Simulation summary

When N on the C site in TiV2C2 (Immm, no. 71) (doped with 25% nitrogen) is calculated with DFT (PBEsol), the density of states within about 0.4 eV of the Fermi level is 0.434 states/eV per atom.
When RhPtGe2(010) (Pmn21, no. 31) (film thickness 5.5 Å) is calculated with PET-OMat-S (machine-learned potential), the surface energy is 1.57 J/m2.
We ran r2SCAN+D3(BJ)-ATM on Sr2Ag5Zn5 (Pmmm) and found that its density of states within about 0.4 eV of the Fermi level is 0.413 states/eV per atom.
When BiSbSeTe2 (Cm, no. 8) is calculated with HISS, the theoretical band gap is 0.61 eV.
When S on the P site (site 2 of 2) in In3Al4P2As5 (P1, no. 1) (1/4 substitution) is calculated with rev-vdW-DF2, the theoretical widest gap near the Fermi level is 0.901 eV and the theoretical gap between filled and empty levels is 0.000 eV.
We ran r2SCAN meta-GGA on Ir2ZnAl (P4/mmm, no. 123) and found that its elastic constant C33 is 370.3 GPa, its elastic constant C44 is 138.2 GPa, its Poisson's ratio (Hill average) is 0.282, its longitudinal speed of sound in a polycrystal is 5.251 km/s, its transverse speed of sound in a polycrystal is 2.895 km/s and its elastic Debye temperature is 404.0 K.
We ran r2SCAN+rVV10 on Mn substituting for V in ZnVAlO4 (Imma) (1 in 4) and found that its density of states within about 0.4 eV of the Fermi level is 0.169 states/eV per atom, its spin polarisation near the Fermi level is 99.99 %, its net spin moment of the cell is 10 μB and its largest spin moment on one atom is 3.490 μB.
When a neutral Ag interstitial in Au3Ag2 (I4/mmm) (25-atom cell) is calculated with HSE12, the density of states within about 0.4 eV of the Fermi level is 0.200 states/eV per atom.
We ran PBEsol+DMFT on CaMnAsH(100) (P4/nmm, no. 129) (film thickness 3.8 Å) and found that its largest lasting moment of a d shell in the paramagnet is 3.434 μB and its largest instantaneous moment of a d shell is 3.600 μB.
We ran rVV10 on neutral interstitial Li in PbGe2Br6 (R-3m, no. 166) (36-atom cell, μi = μi(pure element)) and found that its formation energy is -0.73 eV.
We ran SevenNet-l3i5 (machine-learned potential) on NiV2S4 (C2/m, no. 12) and found that its formation energy is -0.81 eV/atom.
We ran DFT (PBEsol) on MgZn2SSe2 (I-4m2) and found that its bulk modulus is 62 GPa.
We ran r2SCAN meta-GGA on As on the Bi site in La3Cu3Bi4 (I-43d, no. 220) (1/16 substitution) and found that its theoretical widest gap near the Fermi level is 0.452 eV and its theoretical gap between filled and empty levels is 0.452 eV.
When In on the Co site in Heusler MnCo2Si (Fm-3m, no. 225) (doped with 25% indium) is calculated with r2SCAN meta-GGA, the density of states within about 0.4 eV of the Fermi level is 0.468 states/eV per atom, the spin polarisation near the Fermi level is 2.78 %, the net spin moment of the cell is 9.627 μB and the largest spin moment on one atom is 3.760 μB.
We ran optPBE-vdW on the (001) surface of WRh4Pt4 (I4/mmm) (7.8 Å film) and found that its density of states within about 0.2 eV of the Fermi level is 1.137 states/eV per atom.
In experiments on undoped Ta2O5 (phase not stated), the band gap is 3.9 eV. We ran HSEsol on Al on the Ta site in tantalum pentoxide (Ta2O5) (Pmmn, no. 59) (doped with 6.25% aluminum) (remark: doubtful: the moment doesn't fit the electron count, so bands are partly filled on this k-mesh) and found that its theoretical widest gap near the Fermi level is 1.925 eV, its theoretical gap between filled and empty levels is 0.000 eV, its net spin moment of the cell is 1.519 μB and its largest spin moment on one atom is 0.842 μB.
When ScNi5Al4(110) (P4/mmm, no. 123) (film thickness 8.2 Å) is calculated with r2SCAN meta-GGA, the surface energy is 1.61 J/m2.
When Au on the Ru site (next to 3 Pt and 9 Ru) in Ru5Pt (P-62m, no. 189) (1/30 substitution) is calculated with r2SCAN meta-GGA, the density of states within about 0.4 eV of the Fermi level is 0.948 states/eV per atom.
When neutral interstitial Li in SrTe2 (I4/mcm, no. 140) (48 atoms per supercell) is calculated with r2SCAN meta-GGA, the largest shift of a host atom is 0.121 Å.
Experimentally, Ag (P63/mmc) has a = 2.886, c = 10 Å (diffraction). When 4H-Ag (P63/mmc) is calculated with r2SCAN meta-GGA, the lattice constant a is 2.902 Å and the lattice constant c is 9.500 Å.
When PdNiSn2(10-10) (P-3m1, no. 164) (film thickness 13.9 Å) is calculated with HSE12s (remark: doubtful: it includes the strain energy of another functional's geometry), the surface energy is 1.05 J/m2.
We ran mBEEF on Y2Pt6Si(0001) (R-3m, no. 166) (film thickness 5.8 Å) and found that its density of states within about 0.2 eV of the Fermi level is 0.541 states/eV per atom.
We ran DFT-LDA on Ca2GaGeAs (P21/m, no. 11) and found that its theoretical band gap is 0.00 eV.
When CuIn2AsSe2 (I-4m2, no. 119) is calculated with r2SCAN meta-GGA, the volume is 25.9 Å³/atom.
When neutral In on the Fe site in FeNi2InC (P4/mmm, no. 123) (30 atoms per supercell) is calculated with HSE06 hybrid DFT (remark: not the ground state), the density of states within about 0.4 eV of the Fermi level is 0.206 states/eV per atom, the spin polarisation near the Fermi level is 3.95 %, the net spin moment of the cell is 12.2 μB and the largest spin moment on one atom is 2.628 μB.
When VMo2 (P21/m, no. 11) is calculated with PET-OMAD-S (machine-learned potential), the formation energy is -0.08 eV/atom.
We ran PET-OMat-S (machine-learned potential) on Ca2PdIn (P4/mmm, no. 123) (remark: doubtful: it relaxed to a cell whose proportions differ from the given one's by over 8%) and found that its shear modulus (Hill average) is 20.48 GPa, its Young's modulus (Hill average) is 52.90 GPa, its elastic constant C11 is 71.68 GPa, its elastic constant C12 is 28.38 GPa, its elastic constant C13 is 32.51 GPa and its elastic constant C33 is 52.93 GPa.
We ran PBEsol+SOC on Ba2TiRuO6 (Fm-3m, no. 225) and found that its density of states within about 0.4 eV of the Fermi level is 0.313 states/eV per atom, its largest spin moment on one atom is 1.300 μB and its largest orbital moment on one atom, in size is 0.020 μB.
When a (11-20)-cut slab of Ba2MgAu6Al (~10 Å thick, indexed on the ordered crystal's axes) is calculated with r2SCAN meta-GGA, the work function is 3.91 eV.
When BaSrPt8B2 (P6/mmm) is calculated with r2SCAN meta-GGA, the lattice constant a is 5.608 Å and the lattice constant c is 7.495 Å.
We ran optB88-vdW on Sb substituting for As in InB2P2As (P3m1) (1 in 4) (remark: doubtful: it includes the strain energy of another functional's geometry) and found that its substitution energy is 0.74 eV.
We ran HSE06 hybrid DFT on Cu2ZnSiO4(010) (C2/m, no. 12) (film thickness 7.0 Å) and found that its electron affinity is 3.20 eV.